Computed values

| Formula | Space group | System | expt. | Functional | Result |
|---|---|---|---|---|---|
| LiAg$_3$Ir$_2$O$_6$ | #12 | -1% uniaxial strain parallel to [010] | LiAg3Ir2O6 (C2/m): a = 5.287, b = 9.151, c = 6.503 Å (295 K, powder XRD, on the paper's own axes) | PBE | length of lattice vector a 5.369 Å; lattice parameter b 9.160 Å; cell length c 6.612 Å; ρ 8.611 g cm⁻³; nearest-neighbor distance averaged over all atoms 2.059 Å; shortest Ag–neighbor distance in the first coordination shell 2.127 Å |
| Mg6CuSn | Amm2 | +3% biaxial strain in the (001) plane | - | PBE | length of lattice vector a 5.110 Å; lattice parameter b 6.360 Å; cell length c 10.72 Å; ρ 3.129 g cm⁻³; nearest-neighbor distance averaged over all atoms 2.969 Å; shortest Cu–neighbor distance in the first coordination shell 2.832 Å |
| 2H-silicon carbide | #186 | - | a = 3.076, c = 5.048 Å (wurtzite, 298 K), density 3.2 g/cm³ (2H wurtzite, single crystal, X-ray density, X-ray diffraction) | PBEsol | length of lattice vector a 3.075 Å; cell length c 5.047 Å; ρ 3.221 g cm⁻³; nearest-neighbor distance averaged over all atoms 1.883 Å; shortest C–neighbor distance in the first coordination shell 1.883 Å; d$_{max}$ from C to its first coordination shell 1.897 Å |
| Rb$_2$PdC$_2$ | #164 | - | a = 5.36 Å (295 K, synchrotron powder diffraction) | PBE | length of lattice vector a 5.456 Å; cell length c 5.296 Å; ρ 3.666 g cm⁻³; nearest-neighbor distance averaged over all atoms 2.190 Å; shortest C–neighbor distance in the first coordination shell 1.273 Å; d$_{max}$ from C to its first coordination shell 1.273 Å |
| V$_2$W$_3$ | #12 | - | - | PBEsol | length of lattice vector a 12.58 Å; lattice parameter b 4.346 Å; cell length c 2.700 Å; ρ 14.85 g cm⁻³; nearest-neighbor distance averaged over all atoms 2.603 Å; conventional unit cell angle β 98.07 deg |
| α-Si3N4 | P31c | +2.4% biaxial strain in the (0001) plane | unstrained Si3N4 (α, P31c): a = 7.748, c = 5.618 Å (298 K), density 3.2 g/cm³ (300 K) | PBE | length of lattice vector a 7.997 Å; cell length c 5.591 Å; ρ 3.009 g cm⁻³; nearest-neighbor distance averaged over all atoms 1.756 Å; shortest Si–neighbor distance in the first coordination shell 1.746 Å; d$_{max}$ from Si to its first coordination shell 1.779 Å |
| HfPdS$_4$ | #10 | - | - | rVV10 | length of lattice vector a 5.665 Å; lattice parameter b 3.647 Å; cell length c 6.064 Å; ρ 5.477 g cm⁻³; nearest-neighbor distance averaged over all atoms 2.485 Å; conventional unit cell angle β 91.33 deg |
| LiGeTaO$_5$ | #15 | -1.2% uniaxial strain parallel to [010] | LiGeTaO5 (C2/c): a = 7.589, b = 8.13, c = 7.509 Å (diffraction structure determination, on the paper's own axes) | PBEsol | length of lattice vector a 7.632 Å; lattice parameter b 8.024 Å; cell length c 7.526 Å; ρ 5.650 g cm⁻³; nearest-neighbor distance averaged over all atoms 1.822 Å; shortest O–neighbor distance in the first coordination shell 1.753 Å |
| In$_2$Ga$_5$As$_7$ | #1 | +2.4% (100) biaxial strain | - | r2SCAN | length of lattice vector a 4.193 Å; lattice parameter b 9.069 Å; cell length c 10.27 Å; ρ 5.205 g cm⁻³; nearest-neighbor distance averaged over all atoms 2.494 Å; shortest As–neighbor distance in the first coordination shell 2.448 Å |
| MgMnOSe | #6 | - | - | PBE | length of lattice vector a 6.270 Å; lattice parameter b 3.321 Å; cell length c 6.470 Å; ρ 4.699 g cm⁻³; nearest-neighbor distance averaged over all atoms 2.266 Å; conventional unit cell angle β 113.9 deg |
| cadmium diarsenide (CdAs$_2$) | #98 | -1% (001) biaxial strain | unstrained CdAs2 (tetragonal, I4122): a = 7.954, c = 4.678 Å (300 K), density 5.88 g/cm³ | r2SCAN | length of lattice vector a 7.973 Å; cell length c 4.747 Å; ρ 5.773 g cm⁻³; nearest-neighbor distance averaged over all atoms 2.534 Å; shortest As–neighbor distance in the first coordination shell 2.443 Å; d$_{max}$ from As to its first coordination shell 2.716 Å |
| Cu2AlGaO4 | P-3m1 | - | - | PBEsol | length of lattice vector a 2.911 Å; cell length c 11.37 Å; ρ 5.727 g cm⁻³; nearest-neighbor distance averaged over all atoms 1.875 Å |
| HfNbC$_2$ | #123 | +4.5% (001) biaxial strain | - | PBEsol | length of lattice vector a 3.345 Å; cell length c 4.443 Å; ρ 9.867 g cm⁻³; nearest-neighbor distance averaged over all atoms 2.222 Å; shortest Hf–neighbor distance in the first coordination shell 2.222 Å; d$_{max}$ from Hf to its first coordination shell 2.365 Å |
| NdCoGa | #62 | - | - | PBE | length of lattice vector a 7.357 Å; lattice parameter b 4.560 Å; cell length c 6.792 Å |
| TaTi$_3$Si$_4$ | #47 | +1.6% (001) biaxial strain | - | r2SCAN | length of lattice vector a 3.635 Å; lattice parameter b 4.468 Å; cell length c 7.422 Å; ρ 6.020 g cm⁻³; nearest-neighbor distance averaged over all atoms 2.592 Å; shortest Ti–neighbor distance in the first coordination shell 2.575 Å |
| CdZnSn$_2$Sb$_4$ | #5 | - | - | PBE | length of lattice vector a 9.200 Å; lattice parameter b 13.00 Å; cell length c 6.507 Å; ρ 5.443 g cm⁻³; nearest-neighbor distance averaged over all atoms 2.755 Å |